Simulation summary

Within PBEsol, LaPb3 in Pm-3m is found to have an average volume per atom of 29.0 Å3/atom. Measurements on LaPb3 (Pm-3m) find a volume of 30.16 Å³/atom (diffraction).
the Fe-Co-Pt compound FeCo2Pt in Pmm2 was studied in r2SCAN, where its electronic density of states near the Fermi level (within about 0.2 eV) equals 0.736 states/eV per atom, its spin polarization around the Fermi energy equals -63.26 % and its maximum site-projected spin moment equals 2.982 μB.